[HISS+SOC] SrPdS2O in Cmcm, on the lattice of SrNiS2O (remark: doubtful: it relaxed to a cell whose proportions differ from the given one's by over 8%): calculated lowest direct bandgap = 0.956 eV
[DFT-HSE06] Mo1 O5 Sr2 in #5, on the lattice of Ca2MoO5: calculated lowest direct bandgap = 4.598 eV
[HSE06+D3(BJ)] F2 O3 Te2 in #2, +3.6% uniaxial strain along [100], other dimensions held: calculated lowest direct bandgap = 4.813 eV, median optical transition energy E_med = 8.373 eV
[DFT-HSE06] hexagonal Y2O3 in #164, -1% uniaxial strain along [11-20]: calculated lowest direct bandgap = 6.081 eV, hole eff. mass (directional harmonic avg.) = 0.895 m_e, total energy per atom referenced to zero strain = 0.321 meV per atom, uniaxial stress σ (positive in tension) = -0.715 GPa [experimental value: unstrained Y2O3 (Ia-3): band gap 5.6 eV (approximate value)]
[DFT-PBEsol] CuGaO2 in Pna21, -2.4% biaxial strain in the (010) plane, other dimensions held (remark: doubtful: the gap is so narrow that the bands may be crossed or inverted): calculated lowest direct bandgap = 0.117 eV [experimental value: unstrained CuGaO2 (Pna21): band gap 1.47 eV (powder, diffuse reflectance absorption edge)]
[DFT-r2SCAN] Al1 Ga1 In8 P6 Sb4 in #5: calculated lowest direct bandgap = 0.311 eV
[HSE06@PBE] cubic CsPbBr3: calculated lowest direct bandgap = 2.142 eV
[DFT-HSE06] Ba1 Ni1 O3 in #186: calculated lowest direct bandgap = 3.091 eV
[DFT-HSE06] Au3 Na1 Te4 Ti1 in #215: calculated lowest direct bandgap = 1.836 eV
[DD-PBE0] cinnabar-type HgO: calculated lowest direct bandgap = 2.922 eV
[DSH] As1 Cd1 O1 Y1 in #129: calculated lowest direct bandgap = 1.683 eV
[rev-vdW-DF2] As1 Se1 in #14, at 2 GPa: calculated lowest direct bandgap = 0.827 eV
[vdW-DF2] O5 Ti1 W1 in #26, +1.5% uniaxial strain along [100]: calculated lowest direct bandgap = 0.536 eV
[HSE06+D3(BJ)] C3H5N3O4 in #9: calculated lowest direct bandgap = 5.234 eV
[GW (G0W0@HSE06)] Ir1 K1 S2 in #166: calculated lowest direct bandgap = 2.624 eV
[r2SCAN+D3(BJ)] Al1 Na1 Se2 in #122, -0.8% uniaxial strain along [110]: calculated lowest direct bandgap = 3.385 eV
[DFT-HSE06] S1 Zn1 in #136: calculated lowest direct bandgap = 3.438 eV [experimental value: S1 Zn1 (cubic, F-43m): band gap 3.8 eV (single crystal)]
[r2SCAN+D3(BJ)] Hf1 S3 Se1 Zr1 in #8: calculated lowest direct bandgap = 1.117 eV
[mTASK] Cd1 Cu2 Se2 Te2 Ti1 in #42: calculated lowest direct bandgap = 0.869 eV
[DFT-PBEsol] Ag1 F6 S16 Sb1 in #15, at 2 GPa: calculated lowest direct bandgap = 2.292 eV
[GW (G0W0@r2SCAN)] Cd1 Mg3 Pb1 Se1 Te4 in #8, on the lattice of Mg3CdHgSeTe4: calculated lowest direct bandgap = 2.566 eV
[DFT (LDA)] Al1 O2 S1 Y1 in #99, -3.6% biaxial strain in the (001) plane: calculated lowest direct bandgap = 3.230 eV
[DFT (LDA)] Ca1 Mg1 S2 in #59: calculated lowest direct bandgap = 1.799 eV
[GW (G0W0@r2SCAN)] Al1 As2 In1 in #156: calculated lowest direct bandgap = 1.510 eV